Computed values

## YCoZn4 (space group F-43m)
PBEsol results
calculated direct band gap: 0.715 eV

## Pb3Ge2SSe4 (space group R3m)
PBEsol results
remark: doubtful: the gap is so narrow that the bands may be crossed or inverted
calculated direct band gap: 0.094 eV

## GaB4As3PSb (space group P1)
HSE06 results
calculated direct band gap: 2.374 eV
directionally averaged hole effective mass (harmonic mean): 0.233 m_e

## alpha-PbO2-type SnO2 (space group Pbcn)
WC results
calculated direct band gap: 1.209 eV
experiment: SnO2 (Pbcn): band gap 3.74 eV (film, optical transmission)

## lead hafnium oxide (PbHfO3) (space group I4/m)
mBJ results
calculated direct band gap: 3.552 eV
experiment: PbHfO3 (perovskite, Pbam): band gap 3.4 eV (optical measurement)

## Ga2Al2NP3 (space group P3m1)
PBEsol results
remark: doubtful: the gap is so narrow that the bands may be crossed or inverted
calculated direct band gap: 0.098 eV

## cadmium diarsenide (CdAs2) (space group I4_122), biaxially strained by +1.6% in the (100) plane, cell otherwise fixed
HSEsol results
calculated direct band gap: 1.364 eV

## silver(I) cyanide (AgCN) (space group R3m), (11-20) in-plane biaxial strain of -0.5%
HSE06+D3 results
calculated direct band gap: 5.174 eV
directionally averaged hole effective mass (harmonic mean): 1.516 m_e
elastic strain energy: 0.667 meV per atom
average in-plane stress (tensile positive): -0.968 GPa

## Hf2NbVO8F2 (space group Cm)
HSE06 results
calculated direct band gap: 4.666 eV

## MgZrIrAl (space group F-43m)
HSE06 results
calculated direct band gap: 2.030 eV
directionally averaged hole effective mass (harmonic mean): 0.559 m_e

## Ba3CaAg4Se2Te2F4 (space group I4mm), (001) in-plane biaxial strain of +1.6%
HSE06 results
calculated direct band gap: 1.923 eV
elastic strain energy: 1.945 meV per atom
average in-plane stress (tensile positive): 0.936 GPa

## Sc2H2FBr3 (space group P3m1)
HSE06+D3 results
calculated direct band gap: 4.102 eV

## TlSe-type indium(II) telluride, +2.4% [001] uniaxial strain, lateral dimensions fixed
HISS results
calculated direct band gap: 0.608 eV
median of the optical transition energies: 3.534 eV
experiment: unstrained InTe (tetragonal TlSe-type, I4/mcm): band gap 0.4 eV (77 K, scanning tunnelling spectroscopy)

## BeCd5Te6 (space group P3m1)
Hartree-Fock results
calculated direct band gap: 7.433 eV

## Sc3InGaN5 (space group Imm2), -1.5% biaxial strain in the (001) plane
LDA results
calculated direct band gap: 0.874 eV

## C26H18N4Ni (space group Cmc2_1), pressure: 1.5 GPa
HSE06 results
calculated direct band gap: 2.086 eV
directionally averaged hole effective mass (harmonic mean): 1.839 m_e